Calculated properties

* hexagonal Sb$_{2}$AlP$_{3}$ (space group P-6m2, hexagonal): MACE-MPA-0 (machine-learned potential) average volume per atom 26 Å3/atom
* Ta2WReS8 (space group Pmm2), +1% biaxial strain in the (010) plane: PBE+D3(BJ) electronic DOS in a window of about ±0.4 eV centered on the Fermi energy 0.215 states/eV per atom, strain energy per atom 2.826 meV atom⁻¹, half-trace of the in-plane stress tensor (compression negative) 2.667 GPa
* B2 NbRu (space group Pm-3m, cubic): PET-MAD-S 1.6 (machine-learned potential) (remark: doubtful: the cell is unstable against strain in DFT) bulk modulus B 179 GPa
* In2Ga3N5 (space group R3m), +1.5% shear strain between [1-100] and [11-20]: PET-MAD-S 1.6 (machine-learned potential) strain energy per atom 0.832 meV atom⁻¹, shear stress σ$_{s}$ 1.354 GPa
* monoclinic Y$_{3}$Sc$_{4}$N$_{7}$ (space group Cm, monoclinic): PET-OMAD-S (machine-learned potential) bulk modulus B 177 GPa
* rhombohedral Au$_{6}$CdZrSe$_{6}$ (space group R3, rhombohedral): HSE06 calculated minimum direct band gap 1.368 eV
* 2H-WSe$_{2}$ (space group P6$_{3}$/mmc, hexagonal), pressure: 3 GPa: PBE+D3(BJ) (remark: without LO-TO splitting) maximum zone-center phonon frequency (no LO-TO splitting) 312 1/cm [experiment: WSe2 (P63/mmc) at ambient pressure: highest zone-centre phonon 310 cm⁻¹ (resonant Raman scattering)]
* monoclinic Pd$_{2}$GeBi (space group Cm, monoclinic), pressure: 2.5 GPa: RPBE calculated energy band gap 0.0 eV